Calculated properties

GaVO4 [No. 65]
functional: DFT-PBE
calculated energy gap: 0.40 eV

ScAlO3 [No. 146], R3 site ordering, fraction of unlike pairs = 50%
functional: rigid-ion Morse (force field)
G_Hill: 96.70 GPa
VRH Young's modulus: 255.2 GPa
maximum phonon frequency at Γ (simulation cell): 856.5 cm^-1
configurational energy (R3c ordering taken as zero): 12.47 meV/atom
measured: ScAlO3 (perovskite, Pnma): shear modulus 140 GPa (isotropic aggregate value)

CdZn5S6 [P3m1], +1% biaxial strain in the (0001) plane
functional: HSE06@PBE
calculated Eg^dir: 2.532 eV

NbS2, sheet, on the lattice of MoS2
functional: rev-vdW-DF2
workfunction: 6.18 eV

TaSi [No. 65]
functional: DFT-PBEsol
cell volume per atom: 15.4 Å³/atom

LiPdAl2 [No. 225], 5 GPa
functional: PET-MAD-S 1.6 (machine-learned potential)
bulk modulus B: 119 GPa

SiGe7 [No. 25]
functional: DFT-PBE
cell parameter a: 4.039 angstrom
cell parameter along the b axis: 13.31 angstrom
cell parameter along the c axis: 6.988 angstrom
density: 4.744 g/cm^3
average nearest-neighbor distance ⟨dNN⟩: 2.463 angstrom
minimum first-shell distance around Si: 2.400 angstrom

Cd3Zn3S5Se [No. 25], 8 GPa
functional: DFT-PBEsol
distance from selenium to the furthest atom in its first coordination sphere: 2.613 angstrom
ΔV/V0: -7.428 %

Li2Fe2PAs [No. 99]
functional: SevenNet-0 (machine-learned potential)
bulk modulus B: 59 GPa

SnGe2O6 [No. 5], (010) plane strained biaxially by +2%, remaining dimensions unchanged
functional: DFT (LDA)
remark: doubtful: it relaxed to a cell whose proportions differ from the given one's by over 8%
calculated energy gap: 2.25 eV

α-cristobalite SiO2 [P41212]
functional: PET-MAD-S 1.6 (machine-learned potential)
relative energy E_rel (reference: Pna21 structure): 0.730 meV/atom

GaB2As3 [Imm2], +1% biaxial strain in the (001) plane
functional: DFT-PBE
distance from boron to the furthest atom in its first coordination sphere: 2.163 angstrom
strain along the (001) plane normal: -0.599 %

LuScCl6 [No. 146]
functional: PET-OMat-S+D3(BJ) (machine-learned potential)
ΔEf: -2.50 eV/atom

AuCl, 2D slab, lattice parameters set to AuBr values
functional: PBE0@PBE
valence band maximum below the vacuum level: 6.82 eV

Ta2O5 [No. 65], +4.5% axial strain along [001] at fixed cross-section
functional: MS2
calculated Eg^dir: 2.403 eV
measured: unstrained Ta2O5 (Amm2): band gap 4.0 eV (powder, diffuse reflectance)

CdMn4P4S [No. 139]
functional: DFT-PBEsol
cell volume per atom: 16.8 Å³/atom

Co2Ni3Si10 [No. 139]
functional: DFT-PBEsol
bulk modulus B: 176 GPa

WMoO6 [Amm2], -1% biaxial strain in the (001) plane
functional: CHGNet 0.3.0 (machine-learned potential)
E_strain: 2.138 meV/atom
mean in-plane stress σ∥ (positive = tensile): -2.365 GPa

InAlPSb [No. 115], -3% axial strain along [100] at fixed cross-section
functional: DFT-PBEsol
average nearest-neighbor distance ⟨dNN⟩: 2.512 angstrom
minimum first-shell distance around Al: 2.415 angstrom
distance from aluminum to the furthest atom in its first coordination sphere: 2.614 angstrom

Al4SbAs3 [No. 25]
functional: HSE06@PBE
calculated Eg^dir: 1.470 eV

Mg5Sn2O7 [No. 12], lattice parameters set to Mg5Zn2O7 values
functional: DFT-r2SCAN
directionally averaged hole effective mass (harmonic mean): 0.744 mₑ

BaSrMn2O6 [No. 123], lattice parameters set to BaSrTa2O6 values
functional: DFT-PBE
net magnetic moment μ: 0.67 μB per atom

Ag3SCl [R3]
functional: HSE06@PBE
calculated Eg^dir: 1.901 eV

Mn [No. 229]
functional: MEAM (force field)
cell volume per atom: 12.5 Å³/atom
measured: Mn (I-43m): volume 12.21 Å³/atom (298 K, diffraction)

SnZnS2 [No. 160]
functional: DFT (LDA)
directionally averaged hole effective mass (harmonic mean): 0.604 mₑ

NbW2VSi5 [No. 8]
functional: DFT-r2SCAN
mean V-site bond distance (CN = 10): 2.675 angstrom

GeSi2 [No. 156]
functional: DFT-r2SCAN
calculated energy gap: 0.50 eV

Y2In3BN6 [Cm]
functional: HSE06@PBE
calculated Eg^dir: 1.285 eV

SrAl4 [No. 139], (110) biaxial strain, ε = +3%
functional: PET-MAD-S 1.6 (machine-learned potential)
cell volume per atom: 23.1 Å³/atom

In4PAs2Sb [No. 25]
functional: GFN1-xTB (tight binding)
remark: without LO-TO splitting
maximum zone-center phonon frequency (no LO-TO splitting): 326 cm^-1

TiSnS4 [No. 187], lattice parameters set to WSnS4 values
functional: HSE03
calculated Eg^dir: 1.170 eV

Ga5P2AsSb2 [No. 8], -3% [001] uniaxial strain
functional: DFT-PBEsol
cell volume per atom: 23.3 Å³/atom